Benchmark for CsBiSiS4 (P21/c)

Density: lab: 4.225 g/cm³ (monoclinic, 153 K, from X-ray cell) | calculated: r2SCAN+rVV10 4.24 g/cm³; DFT-r2SCAN 4.05 g/cm³
Volume: lab: 27.98 Å³/atom (153 K, diffraction) | calculated: r2SCAN+rVV10 27.9 Å³/atom; DFT-r2SCAN 29.21 Å³/atom